DFT results

formula & symmetry & system & theory & remark & result & expt. \\
\hline
FeB-type lanthanum monosilicide & - & - & GGA-PBEsol & - & length of lattice vector a 8.356 Å; b-axis lattice constant 3.961 Å; unit-cell parameter c 5.987 Å; ρ$_{calc}$ 5.598 g cm⁻³; average nearest-neighbour interatomic distance 2.801 Å; shortest La–X distance (X in the first shell) 3.111 Å & a = 8.38, b = 3.99, c = 6.02 Å (diffraction, on the paper's own axes), density = 5.386 g/cm³ (orthorhombic, X-ray density) \\
o-silicon diphosphide & Pbam & - & HSE06@PBE & - & calculated energy gap 1.83 eV & optical gap = 1.89 eV (300 K, optical absorption) \\
Cs$_4$P$_3$Br$_3$ & Cm & - & GGA-PBE & doubtful & directionally averaged hole effective mass (harmonic mean) 6.293 m0 & - \\
titanium mononitride & P6$_3$/mmc & - & PET-OMAD-S (machine-learned potential) & - & E$_f$ -1.68 eV/atom & TiN (NaCl type, Fm-3m): formation enthalpy = -336 kJ/mol (298 K) \\
ordered Mg$_{0.5}$Zn$_{0.5}$Se & P4/mmm & - & GGA-PBE & - & E$_f$ -0.81 eV/atom & - \\
Mn$_4$CaO$_8$ & R-3m & (0001) biaxial strain, ε = -1% & PW91 & - & density of states N(E) averaged over approximately E$_F$ ± 0.4 eV 0.380 states/eV per atom; spin polarization ratio near the Fermi energy -99.74 %; maximum local spin moment 2.357 μ_B & - \\
ordered Si$_{0.5}$Ge$_{0.5}$ & Pmna & (001) biaxial strain, ε = -2% & PET-MAD-S 1.6 (machine-learned potential) & without LO-TO splitting & ω$_{max}$(Γ) 502 1/cm & Si0.5Ge0.5 (diamond-type random alloy, Fd-3m): highest zone-centre phonon = 490 cm⁻¹ (film, 300 K, Raman scattering) \\
klockmannite copper monoselenide & - & (0001) biaxial strain, ε = -0.8% & GGA-PBEsol & - & lattice strain perpendicular to the (0001) planes 0.362 % & - \\
ZrHf$_2$GeO$_8$ & P2/m & (001) biaxial strain, ε = -1% & GGA-PBEsol & - & volume per atom 11.6 Å^3/atom & - \\
MoCSi & I4mm & -0.8% biaxial strain in the (001) plane & PET-OMat-S (machine-learned potential) & - & volume per atom 12.2 Å^3/atom & - \\
ordered Cd$_{0.5}$Zn$_{0.5}$O & P3m1 & uniaxial strain ε = -2% along [0001] & r²SCAN & - & calculated direct band gap 0.218 eV & - \\
B1 scandium mononitride & - & - & PW91 & without LO-TO splitting & ω$_{max}$(Γ) 282 1/cm & ScN (Fm-3m): highest zone-centre phonon = 340.7 cm⁻¹ (film, spectroscopic ellipsometry) \\
Cu$_3$CdO$_4$ & P3m1 & - & MACE-MPA-0 (machine-learned potential) & - & volume per atom 12.8 Å^3/atom & - \\
Ga5AlP5As & Cm & at 0.5 GPa & GGA-PBE & doubtful & conduction-band effective mass 0.24 m0 & - \\
ordered HfS$_{0.5}$Se$_{1.5}$ & P3m1 & - & LDA & - & volume per atom 22.6 Å^3/atom & - \\
In$_3$Pd & Immm & - & LDA & doubtful & ⟨v$_F$⟩ 9.712 10⁵ m/s & - \\